r2SCAN+rVV10 run on PbLi2GeS4 (space group I-42m) finished: lattice constant a = 6.508 Å, lattice constant c = 7.777 Å; vs experiment: a = 6.522, c = 7.76 Å (tetragonal, 173 K)
DFT-PBEsol run on Bi2I4O13 (space group P212121) finished: lattice constant a = 5.675 Å, lattice constant b = 12.278 Å, lattice constant c = 16.834 Å; vs experiment: a = 5.683, b = 12.394, c = 16.849 Å (163 K, diffraction, on the paper's own axes)
AM05 run on Hg3Cs2I8 (space group Cm) (remark: it relaxed far from the starting structure) finished: lattice constant a = 7.659 Å, lattice constant b = 22.501 Å, lattice constant c = 8.475 Å, cell angle β = 109.51 degrees
DFT-r2SCAN run on orthorhombic barium dibromide (space group Pnma) finished: lattice constant a = 8.328 Å, lattice constant b = 4.992 Å, lattice constant c = 9.979 Å; vs experiment: a = 8.276, b = 4.956, c = 9.919 Å (quoted from Brackett et al., on the paper's own axes)